ZnGa2O4 (space group Fd-3m), temperature: 300; Boltzmann equation in PET-MAD, on a structure that the potential relaxed and DFT didn't; directionally averaged lattice contribution to the thermal conductivity at 300 K (MLFF + BTE) 21.10 W/(m K); maximum directional lattice thermal conductivity κ_lat at T = 300 K (BTE with MLIP force constants) 21.10 W/(m K); phonon thermal conductivity κ_ph in the direction where it is lowest, from the Boltzmann equation with an ML potential at 300 K 21.10 W/(m K); max-to-min anisotropy ratio of the phonon thermal conductivity at 300 K from BTE calculations with a machine-learned force field 1.00; average isotopically pure lattice thermal conductivity at 300 K (BTE, machine-learning potential) 21.46 W/(m K); MLIP-predicted mean relative line width of the phonon modes at 300 K from the Peierls-Boltzmann equation 1.60 % [experiment: thermal conductivity 22.13 W/(m K) (spinel, single crystal, 298 K)]
brookite titanium(IV) oxide (space group No. 61), gap: G0W0, wavelength: 589, thickness: 500; r2SCAN with independent particles and G0W0's gap; variation of the optical absorption onset with polarisation 0.31 eV; absorption coefficient at 589 nm 0.00 per μm; maximum theoretical power conversion efficiency (PCE) of a solar absorber layer 500 nm thick 0.0 %; ε_∞ (IPA) 5.53; Abbe's number 19.9 [experiment: TiO2 (rutile, P42/mnm): electronic permittivity 7.37 (weighted mean over directions)]
orpiment (As2S3) (space group P21/c), temperature: 300, mass of: S, mass: 79.0; Boltzmann equation in r2SCAN+rVV10, with S's mass set to 79; relative coherence contribution to the lattice thermal conductivity at 300 K (BTE, r2SCAN, one element's mass changed) 3.79 %; four-phonon contribution to the total scattering rate of heat-carrying phonons at 300 K with one element's mass modified (BTE, r2SCAN) 9.1 %; mean free path Λ_50 at which the normalized cumulative κ_lat reaches 0.5 (r²SCAN BTE, one element's mass modified, T = 300 K) 19.1 nm; r2SCAN phonon thermal conductivity in the a direction at 300 K from Boltzmann transport theory with one element's mass artificially altered 2.28 W/(m K); κ_L along b at 300 K (r2SCAN, phonon BTE, modified mass for one element) 0.71 W/(m K); r²SCAN Boltzmann transport lattice thermal conductivity κ_lat along c at 300 K with an artificial mass for one element 4.61 W/(m K)
Ca₄O₆Pd (space group No. 167), (112̄0) facet; r2SCAN+rVV10; surface energy per unit area 1.18 J/m^2
dititanium nitride (Ti₂N) (space group No. 129); r2SCAN; shear modulus 118 GPa; Young's modulus E 296 GPa
pseudowollastonite-type strontium metasilicate, (111̄) facet; r2SCAN+rVV10; surface energy per unit area 0.97 J/m^2
CuAlGeS4 (space group I-4), gap: own, wavelength: 193, thickness: 500; r2SCAN with independent particles and r2SCAN's gap, where absorption reaches 1 per μm (remark: by direct transitions alone, 0.26 eV above the indirect gap); photon energy at which the absorption coefficient reaches 1 μm⁻¹ 2.32 eV
BaLa₂O₅Zn (space group No. 140); r2SCAN; calculated Kane energy at the minimum direct band gap 0.06 eV
GeNiSb (space group No. 61); r2SCAN+rVV10, from the optical spectrum; Drude plasma frequency 2.18 eV
CuLuS₂ (space group No. 156); DD-r2SCANH with spin-orbit coupling; calculated VBM–CBM gap 2.53 eV
AgHg₂InTe₄ (space group No. 121), temperature: 300; HSE06; τ_4ph⁻¹/τ_tot⁻¹ for heat-carrying phonons at T = 300 K (HSE06, Boltzmann equation) 33.9 %; MFP below which phonons contribute 50% of κ_lat at 300 K (HSE06, BTE) 85.8 nm
Bi5Ru2O12 (space group C2/m); r2SCAN; maximum atomic magnetic moment μ_max 1.24 μ_B; magnetisation μ_0M 0.00 T; ferromagnetic stabilization energy relative to the lowest competing magnetic order -76 meV per magnetic atom
barium hypomanganate (Ba₃Mn₂O₈) (space group No. 166); r2SCAN+U; bulk modulus B_0 79 GPa
Cu₆O₈Ti (space group No. 97); r2SCAN+U (remark: without scattering by spins); κ_ph,a (300 K, r2SCAN+U BTE) 6.71 W/(m K); lattice thermal conductivity along the b axis at 300 K (BTE, r2SCAN+U) 6.71 W/(m K); c-axis lattice thermal conductivity at 300 K from the Boltzmann transport equation with r2SCAN+U 6.74 W/(m K); largest eigenvalue of κ_lat (r2SCAN+U, phonon BTE, T = 300 K) 6.74 W/(m K); average lattice thermal conductivity of the isotopically pure crystal at 300 K (BTE, r2SCAN+U) 6.83 W/(m K)
Fe3AlSi2 (space group P4/mmm); r2SCAN; shear modulus 154 GPa; Young's modulus E 383 GPa
strontium silicofluoride (SrSiF₆) (space group No. 166); the Bethe-Salpeter equation (on r2SCAN's bands); Bethe-Salpeter binding energy E_b of the first singlet exciton 1.556 eV; E(S_1) − E(T_1) 326.2 meV; oscillator strength f of the lowest-energy bright exciton, maximized over light polarization 14.0 per nm³; total oscillator strength f_tot of the first bright exciton 9.31 per nm³; E(first non-dark singlet) − E(S_1) 728 meV; first bright exciton energy above S_1 728 meV
chalcopyrite lithium selenoindate; derived from perturbation theory for the dielectric response (r2SCAN); maximum refractive index n over all polarization directions 2.36; average In BEC 2.74 e
GaGeO3 (space group P-31m); r2SCAN; LTC in the direction of easiest heat flow at 300 K from the phonon Boltzmann equation at the r2SCAN level 29.98 W/(m K); κ_L(isotopically pure)/κ_L(natural) − 1 (r2SCAN, 300 K) 2.0 %
CoAl6 (space group Cmcm); r2SCAN+rVV10, for the best-conducting or the mean polarisation; lowest plasmon energy (best-conducting or mean polarization) 17.22 eV
cotunnite-type calcium difluoride; perturbation theory for the Raman spectrum (r2SCAN, on rev-vdW-DF2's modes); area of the most intense Raman band as a percentage of the total spectral area 17 %
Ir₂PY (space group No. 62); r2SCAN; E_form -0.92 eV per atom
CeRu2Si2 (space group I4/mmm); PBEsol; mean atomic volume 16.6 Å3/atom [experiment: volume 17.15 Å³/atom (diffraction)]
ordered MoSe₀.₅S₁.₅ (space group No. 156); MPB, on r2SCAN+rVV10 with the gap of HSE06 (remark: the shortest wavelength that was tried); min. wavelength for anomalous dispersion (negative β_2) in a waveguide 1177 nm
MgRhCd (space group P21/c); r2SCAN, with independent particles; extinction coefficient k of the film at 365 nm 2.50; 365 nm refractive index (RI) of the film 2.31